DFT (LDA) gives In$_3$Cs$_3$P$_2$ (R-3m, no. 166) a mean density of states in a window of roughly ±0.2 eV centred on E$_F$ of 1.163 states/eV per atom.
SevenNet-0 (machine-learned potential) predicts that Al$_3$CoY$_3$Si$_2$ (P-62m, no. 189) (under +3% shear between [0001] and [1-100]) has an E$_{strain}$ of 1.978 meV per atom and a shear stress of 1.122 GPa.
DFT (LDA) gives Mo$_4$SeTe$_7$ (P3m1, no. 156) ((0001) biaxial strain, ε$_∥$ = -3.6%, ε$_⊥$ = 0) (remark: doubtful: the gap is so narrow that the bands may be inverted) an orientationally averaged effective hole mass (harmonic average) of 0.619 m_e.
SevenNet-0 (machine-learned potential) predicts that AlNi$_4$Ca$_4$ (C2/m, no. 12) (ε$_{biax}$ = +0.75% in the (010) plane) has a mean atomic volume of 20.8 Å3/atom.
evGW0@r²SCAN gives La$_2$Cs$_2$TeSe$_3$ (P3m1, no. 156) ((11-20) biaxial strain, ε$_∥$ = +3%, ε$_⊥$ = 0) a computed E$_{gap}$ of 2.94 eV.
MN12-SX predicts that wolframite-type magnesium molybdate (P2/c, no. 13) has a computed E$_{gap}$ of 4.22 eV. Experiment gives MgMoO4 (C2/m) a band gap of 4.97 eV (single crystal, optical absorption edge).
HISS predicts that Xe (Im-3m) (at 4 GPa) has a computed E$_{gap}$ of 7.98 eV. Experimentally, Xe (solid) at ambient pressure has a band gap of 9.3 eV (direct).
DFT (LDA) gives RhTi$_2$ (I4/mmm, no. 139) (+3% strain applied along the [001] axis) a mean density of states in a window of roughly ±0.2 eV centred on E$_F$ of 0.487 states/eV per atom and an avg. Fermi velocity v$_F$ of 4.084 10⁵ m/s.
DFT (r2SCAN) gives Sc4ZnCdGa2 (P4/mmm) a calculated density of 5.319 g/cm3, an average nearest-neighbour interatomic distance of 2.914 angstrom, a lattice constant a of 4.780 angstrom, a c of 6.791 angstrom and an average Cd-site bond length (8 nearest neighbors) of 2.968 angstrom.
SCAN predicts that Cu$_3$Ti (Pm-3m, no. 221) (remark: doubtful: the cell isn't fully relaxed) has a mean atomic volume of 12.9 Å3/atom.
PET-OMAD-S (machine-learned potential) gives Zn$_4$Pb$_3$Se$_7$ (Cm, no. 8) a heat of formation of -0.47 eV per atom.
PET-OMat-S (machine-learned potential) gives Sn$_2$NiPdLa$_2$ (P-6m2, no. 187) (remark: doubtful: it relaxed to a cell whose proportions differ from the given one's by over 8%) a wavenumber of the lowest-lying optical phonon at the Brillouin zone centre (negative if imaginary) of -43.54 cm⁻¹.
PET-OMat-S (machine-learned potential) predicts that CdUSr$_2$O$_6$ (Fm-3m, no. 225) has a mean atomic volume of 16.0 Å3/atom.
SevenNet-0 (machine-learned potential) gives MoSSe (Pm, no. 6) (remark: doubtful: it includes the strain energy of another functional's geometry) a heat of formation of -0.70 eV per atom.
PET-OMat-S (machine-learned potential) predicts that AgCo$_7$Nb$_3$Ti (R3m, no. 160) has a heat of formation of -0.06 eV per atom.
GLLB-SC gives tetragonal tungstic oxide (P4/nmm, no. 129) (under +2.25% shear between [100] and [001]) (remark: doubtful) an electron effective mass of 0.37 m_e. In experiments on unstrained WO3 (P21/c), the electron mass is 0.9 m_e (298 K, approximate value).
PET-OMat-S (machine-learned potential) predicts that Ga$_3$ZnCo$_4$ (R-3m, no. 166) has an elastic stiffness c44 of 69.69 GPa, a polycrystalline Poisson's ratio ν (Hill average) of 0.298, a longitudinal wave speed c$_L$ in a polycrystal of 5.596 km s⁻¹, an aggregate shear-wave velocity V$_S$ of 3.001 km s⁻¹ and a Θ$_D$ (elastic) of 436.8 K.
rev-vdW-DF2 predicts that C$_6$H$_4$ClNO (P2$_1$, no. 4) (ε$_{biax}$ = -1% in the (100) plane) (remark: doubtful) has an orientationally averaged effective hole mass (harmonic average) of 2.699 m_e.
DFT-PBEsol predicts that PtCoFeV (Pmmm, no. 47) (remark: doubtful) has a wavenumber of the lowest-lying optical phonon at the Brillouin zone centre (negative if imaginary) of 115.6 cm⁻¹.
r²SCAN+SOC predicts that Nb2VNi (Ama2) (+1.6% uniaxial strain along [010], other dimensions held) has a mean density of states in a window of roughly ±0.2 eV centred on E$_F$ of 1.300 states/eV per atom.
optB88-vdW gives Ta2Se3 (P21/m) (+1.5% uniaxial strain along [100]) a mean density of states in a window of roughly ±0.2 eV centred on E$_F$ of 0.428 states/eV per atom.
DFT (r2SCAN) predicts that Pt$_7$Rh$_2$ (Fmmm, no. 69) (at the lattice parameters of Co$_2$Pt$_7$) has a Θ$_D$ (elastic) of 290.1 K.
SCAN+rVV10 predicts that ZnCuAgSiTe$_4$ (I-4, no. 82) has a mean atomic volume of 27.4 Å3/atom.
DFT-PBEsol predicts that Al$_3$Mg$_4$AgBa$_2$ (P-4m2, no. 115) has a heat of formation of -0.09 eV per atom.